CdI2-type I2Mg (P-3m1) | PBE+D3(BJ) | average volume per atom: 33.5 Å^3/atom; vs experimental value: volume = 34.18 Å³/atom (150 K, diffraction)
In2BN3 (P63mc) | BLYP | average volume per atom: 13.5 Å^3/atom
K2BaSi4 (Ima2), +2.4% uniaxial strain along [010] | PBE | average volume per atom: 31.1 Å^3/atom
tetragonal KLaO6Sn2 (P4/mmm), +1% biaxial strain parallel to (001) | r2SCAN | average volume per atom: 13.6 Å^3/atom
orthorhombic Li2NbO6Ta (Pmm2) | PBEsol | average volume per atom: 12.2 Å^3/atom
NbMoS4 (P-6m2) | r²SCAN+rVV10 | average volume per atom: 18.9 Å^3/atom
MgNb3 (Pm-3n) | LDA | average volume per atom: 17.5 Å^3/atom
TmVO4 (I41/amd), -1% uniaxial strain along [110] | PBE | average volume per atom: 13.4 Å^3/atom; vs experimental value: unstrained TmVO4 (I41/amd): volume = 12.66 Å³/atom (diffraction)
In6GaAlN8 (Pm), -1.5% biaxial strain in the (001) plane | SevenNet-l3i5+D3(BJ) (machine-learned potential) | average volume per atom: 14.3 Å^3/atom
Ti3TaCo12 (R-3m) | LDA | average volume per atom: 10.8 Å^3/atom
CsCl-type GaIr (Pm-3m) | WC | average volume per atom: 13.9 Å^3/atom; vs experimental value: volume = 13.55 Å³/atom (diffraction)
tetragonal Co2RhTa (P4/mmm) | PBEsol | average volume per atom: 12.5 Å^3/atom
W2C (P-31m), -1.5% biaxial strain in the (0001) plane | PBE | average volume per atom: 12.4 Å^3/atom
HfZrSn2S8 (C2/m) | PET-OMAD-S (machine-learned potential) | average volume per atom: 22.8 Å^3/atom
rhombohedral ordered Ge0.3Si0.7 (R3m), +3% biaxial strain parallel to (0001) | PBE | average volume per atom: 22.4 Å^3/atom
HfZr2TiSi4 (Pmm2), at 12 GPa | LDA | average volume per atom: 15.0 Å^3/atom
tetragonal O6SnSr2Zr (P4/mmm) | WC | average volume per atom: 13.9 Å^3/atom
monoclinic Al2Ga3InN6 (Cm) | PBE | average volume per atom: 12.0 Å^3/atom
Ta3Mo3C4 (P3m1) | MACE-MPA-0 (machine-learned potential) | average volume per atom: 12.3 Å^3/atom
rhombohedral AsGaInSb (R3m), +3% biaxial strain parallel to (10-10) | r2SCAN | average volume per atom: 30.0 Å^3/atom
AlB2-type NbB2 (P6/mmm) | PBE | average volume per atom: 9.3 Å^3/atom
monoclinic Ga2GeO7Si (Cm) | PBEsol | average volume per atom: 11.0 Å^3/atom
tetragonal CNNbZr (P4/mmm) | PBEsol | average volume per atom: 11.4 Å^3/atom
cubic Ca2FeH6 (Fm-3m) | PBEsol | average volume per atom: 9.2 Å^3/atom